{"compound": "ordered Cd0.25Zn0.75Te", "space_group": "P-43m", "method": "DFT-PBEsol", "remark": "doubtful", "ε(0)": 11.9}
{"compound": "γ-MgH2", "system": "input symmetry: Pca21, No. 29", "method": "DFT (r2SCAN)", "ε(0)": 9.9}
{"compound": "SiO2", "space_group": "P3_121", "system": "+1.2% equibiaxial strain in (0001)", "measured": "unstrained SiO2 (quartz, P3121): static permittivity = 4.5 (at 1.8 GHz)", "method": "DFT (LDA)", "ε(0)": 4.7}
{"compound": "BiSbO4", "space_group": "Cmmm", "system": "+1.6% equibiaxial strain in (001)", "measured": "unstrained BiSbO4 (C2/c): static permittivity = 19.3 (powder, microwave dielectric measurement)", "method": "DFT-PBEsol", "ε(0)": 23.5}
{"compound": "TiHfSrBaO6", "space_group": "Pmm2", "method": "DFT (LDA)", "ε(0)": 57.7}
{"compound": "rock-salt MgSe", "space_group": "Fm-3m", "method": "DFT (LDA)", "ε(0)": 16.6}
{"compound": "ordered Ba0.5Sr0.5O", "space_group": "R-3m", "system": "(0001)-plane biaxial strain: -4.5%, cell clamped out of plane", "method": "PBEsol+D3(BJ)", "ε(0)": 25.6}
{"compound": "wurtzite MgTe", "system": "+0.8% equibiaxial strain in (11-20)", "measured": "unstrained MgTe (β, wurtzite, P63mc): static permittivity = 6.1", "method": "DFT-PBE", "ε(0)": 8.1}
{"compound": "cubic diamond (C)", "system": "+5.4% [110]/[001] shear strain", "measured": "unstrained C (diamond, Fd-3m): static permittivity = 5.67 (CVD diamond window, millimetre-wave)", "method": "DFT-PBEsol", "ε(0)": 5.9}
{"compound": "Sn3S2Se4", "space_group": "R3", "method": "PBE+D3(BJ)", "remark": "doubtful", "ε(0)": 19.6}
{"compound": "calcite CaCO3", "measured": "static permittivity = 8 (calcite)", "method": "DFT-PBE", "ε(0)": 8.5}
{"compound": "NbNaO3", "space_group": "Amm2", "measured": "NbNaO3 (Pbcm): static permittivity = 260 (298 K, at 1 kHz)", "method": "DFT-PBEsol", "ε(0)": 217.0}
{"compound": "Al2GaPAs2", "space_group": "I-4m2", "system": "+2% equibiaxial strain in (001)", "method": "DFT-PBE", "remark": "doubtful", "ε(0)": 12.9}
{"compound": "rhombohedral NaAsF6", "space_group": "R-3", "method": "DFT-PBEsol", "ε(0)": 3.8}
{"compound": "γ-Si3N4", "space_group": "Fd-3m", "measured": "Si3N4 (amorphous): static permittivity = 7.5", "method": "DFT-PBEsol", "ε(0)": 12.4}
{"compound": "BaHI", "space_group": "P4/nmm", "system": "+2.25% shear strain between [100] and [001]", "method": "DFT (LDA)", "ε(0)": 9.4}
{"compound": "HfNF", "space_group": "F-43m", "system": "uniaxial [111] strain of -3.6%, laterally clamped", "method": "DFT-PBEsol", "ε(0)": 25.5}
{"compound": "ordered Mg0.5Zn0.5O", "space_group": "P3m1", "system": "-1% equibiaxial strain in (0001)", "method": "DFT-PBE", "ε(0)": 7.7}
{"compound": "orthorhombic-II HfO2", "system": "at 4.5 GPa", "measured": "HfO2 (phase not stated) at ambient pressure: static permittivity = 25 (298 K)", "method": "DFT-PBE", "ε(0)": 26.1}
{"compound": "PbCa2O4", "space_group": "Pbam", "method": "DFT-PBEsol", "ε(0)": 14.3}
{"compound": "zinc-blende GaN", "system": "+0.75% equibiaxial strain in (001)", "measured": "unstrained GaN (zincblende, F-43m): static permittivity = 9.4 (300 K)", "method": "DFT-PBE", "ε(0)": 11.1}
{"compound": "Zr2N2S", "space_group": "P63/mmc", "system": "+3% uniaxial strain along [1-100]", "method": "DFT (LDA)", "ε(0)": 22.0}
{"compound": "2H-ZnS", "system": "uniaxial strain ε = -1.5% along [1-100]", "measured": "unstrained ZnS (phase not stated): static permittivity = 8", "method": "DFT-PBE", "ε(0)": 9.1}
{"compound": "B2NP", "space_group": "P3m1", "method": "DFT-PBE", "remark": "doubtful", "ε(0)": 9.8}
{"compound": "BiNbLi2O6", "space_group": "R3", "method": "DFT (LDA)", "ε(0)": 19.2}
{"compound": "wurtzite AlN", "space_group": "P63mc", "system": "-0.5% biaxial strain in the (0001) plane", "measured": "unstrained AlN (hexagonal, P63mc): static permittivity = 8.5", "method": "DFT-PBEsol", "ε(0)": 8.5}
{"compound": "YSc4InN6", "space_group": "Cm", "system": "+2.4% shear strain between [010] and [001]", "method": "DFT-PBEsol", "remark": "doubtful", "ε(0)": 57.3}
{"compound": "Zn3CdS3Se", "space_group": "Cm", "method": "DFT (r2SCAN)", "ε(0)": 8.9}
{"compound": "beta-SiC", "system": "uniaxial strain ε = +3% along [110]", "measured": "unstrained SiC (3C, F-43m): static permittivity = 9.7 (298 K)", "method": "DFT-PBEsol", "ε(0)": 10.6}
{"compound": "zinc-blende AlP", "space_group": "F-43m", "system": "+1.6% uniaxial strain along [110], other dimensions held", "measured": "unstrained AlP (zincblende, F-43m): static permittivity = 9.8", "method": "DFT (r2SCAN)", "ε(0)": 9.6}
{"compound": "tetragonal GeO2", "measured": "static permittivity = 14.5 (single crystal, in the basal plane, infrared reflectance)", "method": "DFT (LDA)", "ε(0)": 12.9}
{"compound": "ordered Si0.5Ge0.5O2", "space_group": "Pnc2", "method": "DFT-PBE", "ε(0)": 13.7}